First-principles data

Crystal & Space group & Theory & Result & observed \\
\hline
LaRbS2 & R-3m, rhombohedral & optB88-vdW & average volume per atom 30.8 Å^3/atom & volume = 30.54 Å³/atom (293 K, diffraction) \\
alpha-Ti & P63/mmc & rSCAN & DOS within ~0.2 eV of EF 0.874 states/eV per atom; mean Fermi velocity ⟨vF⟩ 3.234 10⁵ m/s & - \\